DFT-PBEsol gives RuNi₆Cu in P4/mmm a transverse elastic wave velocity in the polycrystal of 3.234 km s⁻¹ and an elastic Debye temperature θ_D of 486.5 K.
DFT-PBEsol predicts that UPt₂In in I4/mmm has a transverse elastic wave velocity in the polycrystal of 1.180 km s⁻¹ and an elastic Debye temperature θ_D of 149.3 K.
DFT-PBEsol gives Ga4AlN2As3 in Imm2 a transverse elastic wave velocity in the polycrystal of 3.159 km s⁻¹ and an elastic Debye temperature θ_D of 405.3 K.
PET-MAD-S 1.6 (machine-learned potential) predicts that Cu₂HgGeSe₃Te in Amm2 has a transverse elastic wave velocity in the polycrystal of 1.831 km s⁻¹ and an elastic Debye temperature θ_D of 210.2 K.
DFT-PBEsol gives Al₄NP₂As in Pmm2 a transverse elastic wave velocity in the polycrystal of 4.037 km s⁻¹ and an elastic Debye temperature θ_D of 513.1 K.
PBEsol+D3(BJ) predicts that Cu₃ClI₂ in Imm2 has a transverse elastic wave velocity in the polycrystal of 1.436 km s⁻¹ and an elastic Debye temperature θ_D of 169.3 K.
DFT (r2SCAN) predicts that Co3In2 in P-3m1 has a transverse elastic wave velocity in the polycrystal of 2.358 km s⁻¹ and an elastic Debye temperature θ_D of 311.5 K.
DFT (r2SCAN) gives AsNO in I2₁2₁2₁ a transverse elastic wave velocity in the polycrystal of 2.783 km s⁻¹ and an elastic Debye temperature θ_D of 373.7 K.
DFT (LDA) predicts that PuAl3 in Pm-3m has a transverse elastic wave velocity in the polycrystal of 3.111 km s⁻¹ and an elastic Debye temperature θ_D of 388.8 K.
Experimentally, AgSbTe2 (alloy, Fm-3m) has a transverse speed of sound of 1.629 km/s (97% dense, ultrasonic pulse-echo). WC predicts that AgSbTe₂ in Amm2 has a transverse elastic wave velocity in the polycrystal of 1.607 km s⁻¹ and an elastic Debye temperature θ_D of 179.9 K.
DFT-PBEsol predicts that Ba₂Fe₂OSe₂F₂ in I4/mmm has a transverse elastic wave velocity in the polycrystal of 2.393 km s⁻¹ and an elastic Debye temperature θ_D of 301.4 K.
SevenNet-l3i5 (machine-learned potential) predicts that Sr4CuAuAs2 in I4mm has a transverse elastic wave velocity in the polycrystal of 1.567 km s⁻¹ and an elastic Debye temperature θ_D of 171.6 K.